DFT results

## FeCo2Ni2 [C2/m], (100) surface, 14.2 Å film
PBE results
magnetization M: 1.5 Bohr magnetons per atom

## CaRuO<sub>3</sub> (100) [Pnma], film thickness 11.1 Å
HSE06+D3(BJ) results
magnetization M: 0.4 Bohr magnetons per atom

## VAu<sub>4</sub> [I4/m]
PBE results
magnetization M: 0.4 Bohr magnetons per atom
measured: saturation moment per atom = 0.2 μB (approximate, one of several experimental values)

## MnCoPdNi (110) [Pmm2], film thickness 6.4 Å
PBEsol results
magnetization M: 1.6 Bohr magnetons per atom

## CoRuGeSi (110) [P4mm], film thickness 6.6 Å
PBEsol results
magnetization M: 0.1 Bohr magnetons per atom

## TiVO<sub>4</sub> (010) [Cmmm], film thickness 9.9 Å
vdW-DF2 results
magnetization M: 0.2 Bohr magnetons per atom

## CdI2-type FeBr<sub>2</sub>, 2D sheet, 2-layer stack
PBE results
magnetization M: 1.3 Bohr magnetons per atom

## rhombohedral CrCl<sub>3</sub>, 2D sheet, 2-layer stack
rev-vdW-DF2 results
magnetization M: 0.8 Bohr magnetons per atom

## FePd (11-20) [R-3m], film thickness 6.8 Å
PBE results
magnetization M: 1.7 Bohr magnetons per atom

## FeNiCl<sub>4</sub> [C2/m]
LDA results
magnetization M: 1.0 Bohr magnetons per atom

## MnPtSeS<sub>3</sub>, 2D sheet
LDA results
magnetization M: 0.5 Bohr magnetons per atom

## Mn<sub>2</sub>BiSbSe<sub>4</sub>I<sub>2</sub> [Cm]
HSE06 results
magnetization M: 1.0 Bohr magnetons per atom

## AuCuFe<sub>2</sub>Bi<sub>2</sub> (001) [P-4m2], film thickness 7.6 Å
PBE results
magnetization M: 0.9 Bohr magnetons per atom

## Co8IrAg2Cu [Pm]
PBEsol results
magnetization M: 1.1 Bohr magnetons per atom

## NiCrO<sub>4</sub> [C2/m]
PBE+D3(BJ) results
magnetization M: 0.3 Bohr magnetons per atom

## La2FeAlO6 [R-3]
HSEsol results
remark: not the ground state
magnetization M: 0.5 Bohr magnetons per atom

## NiFe [R-3m]
LDA results
magnetization M: 1.4 Bohr magnetons per atom
measured: Fe0.5Ni0.5 (alloy, Fm-3m): saturation moment per atom = 1.69 μB (experimental value quoted from Swartzendruber et al.)

## CoSi<sub>2</sub>, thin (111)-oriented layer, thickness of about 12 Å, with substitution of the outermost Si by W
PBE results
remark: doubtful
magnetization M: 0.1 Bohr magnetons per atom

## fct FePt (110), film thickness 9.5 Å
PBEsol results
magnetization M: 1.7 Bohr magnetons per atom

## Sc2VN3, (10-10) film, about 8 Å thick ({211} on the underlying cubic axes), with Lu for the outermost Sc
rev-vdW-DF2 results
magnetization M: 0.1 Bohr magnetons per atom

## TiRuV<sub>2</sub>O<sub>6</sub> [R3]
PBE results
magnetization M: 0.4 Bohr magnetons per atom

## NiGaS2Br2 [Pmm2], sheet, 2 layers
r2SCAN results
magnetization M: 0.0 Bohr magnetons per atom

## dhcp Co [P6<sub>3</sub>/mmc]
PBE results
magnetization M: 1.6 Bohr magnetons per atom
measured: Co (fcc): saturation moment per atom = 1.75 μB (extrapolated from high-temperature measurements on pure Co, magnetization)

## TiNbO4, (100) film, about 10 Å thick ({110} on the underlying tetragonal axes), with S for the outermost O
PBEsol+U results
magnetization M: 0.1 Bohr magnetons per atom